Simulation summary

compound & space group & case & experiment & method & remark & result \\
\hline
AgFe$_2$VO$_6$ & Fdd2, orthorhombic & - & - & PBE & - & largest atom-resolved magnetic moment 3.22 Bohr magnetons; spontaneous magnetization 0.00 T; energy of the lowest non-ferromagnetic order relative to the ferromagnetic state -415 meV per magnetic atom \\
Sr$_2$Cu$_3$O$_4$Br$_2$ & I4/mmm, tetragonal & - & - & r²SCAN+rVV10 & - & largest atom-resolved magnetic moment 0.66 Bohr magnetons \\
LaPtIn & Pnma, orthorhombic & - & - & PBE & - & volume 24 A^3/atom \\
CuNi(TeO$_3$)$_2$ & P2$_1$/c, monoclinic & - & - & r²SCAN+U & - & calculated bandgap 1.2 eV \\
Na$_2$MnO$_2$ & Immm, orthorhombic & - & - & r²SCAN & - & mass density 3.42 g/cm³; cohesive energy 3.91 eV/atom \\
Cs2NiAs2 & Cmcm & temperature: 300, doping: 20 & - & r²SCAN's bands with HSE06's correction to the gap (with spin-orbit coupling) & - & calculated E$_g$ with SOC (negative values indicate band overlap) 1.58 eV \\
Co$_2$BeGe$_2$ & I4/mmm, tetragonal & - & - & r²SCAN & - & net spin moment 0.0 μB/atom \\
LiH$_4$BO$_4$ & P2, monoclinic & - & - & a switching path (energies and Berry phases in r²SCAN+rVV10) & - & intrinsic coercive field 122.9 MV/cm \\
hollandite RbCr$_4$O$_8$ & - & - & RbCr4O8 (C2/m): volume 11.02 Å³/atom (diffraction) & r²SCAN+U & - & volume 11 A^3/atom \\
Zr$_2$CoP & P2$_1$/m, monoclinic & - & - & r²SCAN & - & mass density 6.80 g/cm³; decomposition energy ΔE$_d$ (compound minus competing phases) 14 meV atom⁻¹; cohesive energy 5.83 eV/atom; electronic density of states at the Fermi level N(E$_F$) 0.72 per eV per atom \\
Ba$_2$CaWO$_6$ & Fm$\bar{3}$m, cubic & - & - & PBE & - & mass density 6.51 g/cm³; cohesive energy 6.09 eV/atom \\
YHO & Pnma & - & - & r²SCAN & - & elastic shear modulus 71 GPa; Young's modulus (Y) 179 GPa \\
MnSeO$_4$ & Cmcm, orthorhombic & - & MnSeO4 (Pnma): volume 13.39 Å³/atom (diffraction) & r²SCAN+U+rVV10 & - & volume 13 A^3/atom \\
LiSc$_2$Cl$_6$ & P4$_2$/mnm, tetragonal & - & - & r²SCAN & the magnetic order is undecided & largest atom-resolved magnetic moment 0.33 Bohr magnetons; spontaneous magnetization 0.06 T; energy of the lowest non-ferromagnetic order relative to the ferromagnetic state 1 meV per magnetic atom \\
W$_2$Cl$_7$ & P4$_2$/mmc, tetragonal & - & - & r²SCAN+U+rVV10 & - & largest altermagnetic splitting between spin-up and spin-down bands 0.31 eV; average altermagnetic spin splitting 0.065 eV; energy by which the lowest altermagnetic ordering is favored over its best non-AM competitor 4.0 meV per magnetic atom \\
Cd2Pt2O7 & Fd-3m & compare: mixture & - & LDA & - & volume in the local-density approximation 11.30 A^3/atom; E$_f$ (LDA) -1.035 eV/atom \\
Ti$_9$Ge & Amm2, orthorhombic & - & - & r²SCAN & - & mass density 4.98 g/cm³; decomposition energy ΔE$_d$ (compound minus competing phases) 59 meV atom⁻¹; cohesive energy 4.74 eV/atom; electronic density of states at the Fermi level N(E$_F$) 0.95 per eV per atom \\
ScWF$_6$ & Fm$\bar{3}$m, cubic & - & - & r²SCAN & - & net spin moment 0.0 μB/atom \\
UOF & P4/nmm, tetragonal & - & - & r²SCAN & - & largest atom-resolved magnetic moment 2.39 Bohr magnetons; spontaneous magnetization 0.00 T; energy of the lowest non-ferromagnetic order relative to the ferromagnetic state -93 meV per magnetic atom \\
MnFeRu$_6$ & Cmcm, orthorhombic & - & - & PBEsol & - & net spin moment 0.0 μB/atom \\
Rb3HSe2O8 & C2/c & - & - & r²SCAN+rVV10 & - & heat of formation -1.4 eV/atom \\
Tl2MnSe4 & I-4c2 & - & - & r²SCAN & - & largest atom-resolved magnetic moment 4.22 Bohr magnetons; spontaneous magnetization 0.00 T; energy of the lowest non-ferromagnetic order relative to the ferromagnetic state -35 meV per magnetic atom \\
Fe$_2$O$_3$ & Cm, monoclinic & - & Fe2O3 (R-3c): volume 10.09 Å³/atom (diffraction) & r²SCAN & - & volume 11 A^3/atom \\
Sc$_2$NiSi$_2$ & Immm, orthorhombic & - & - & r²SCAN & - & elastic shear modulus 83 GPa; Young's modulus (Y) 203 GPa \\
FeCr$_3$S$_6$ & P$\bar{1}$, triclinic & - & - & r²SCAN & - & net spin moment 0.4 μB/atom \\
CaCo$_{12}$B$_6$ & R$\bar{3}$m, rhombohedral & - & - & r²SCAN & - & mass density 7.22 g/cm³; decomposition energy ΔE$_d$ (compound minus competing phases) 33 meV atom⁻¹; cohesive energy 5.24 eV/atom; electronic density of states at the Fermi level N(E$_F$) 0.55 per eV per atom \\
Li$_2$Co$_2$SnS$_5$ & C2, monoclinic & - & - & r²SCAN & - & mass density 3.35 g/cm³; decomposition energy ΔE$_d$ (compound minus competing phases) 22 meV atom⁻¹; cohesive energy 3.88 eV/atom \\
Zr$_3$N$_2$Se$_2$Br$_2$ & C2/m, monoclinic & - & - & r²SCAN+rVV10 & - & volume 24 A^3/atom \\
CsK$_2$CoO$_2$ & I4/mmm, tetragonal & - & - & r²SCAN & - & largest atom-resolved magnetic moment 1.68 Bohr magnetons; spontaneous magnetization 0.00 T; energy of the lowest non-ferromagnetic order relative to the ferromagnetic state -4 meV per magnetic atom \\
EuW$_2$Si$_2$N & P4/mmm, tetragonal & - & - & r²SCAN & - & heat of formation -0.5 eV/atom \\
CsTcH$_8$ & P2$_1$, monoclinic & - & - & r²SCAN & - & net spin moment 0.0 μB/atom \\
wolframite-type MgWO4 & P2/c & - & formation enthalpy -1533.9 kJ/mol (monoclinic, 298 K) & HSE06 & - & heat of formation -2.5 eV/atom \\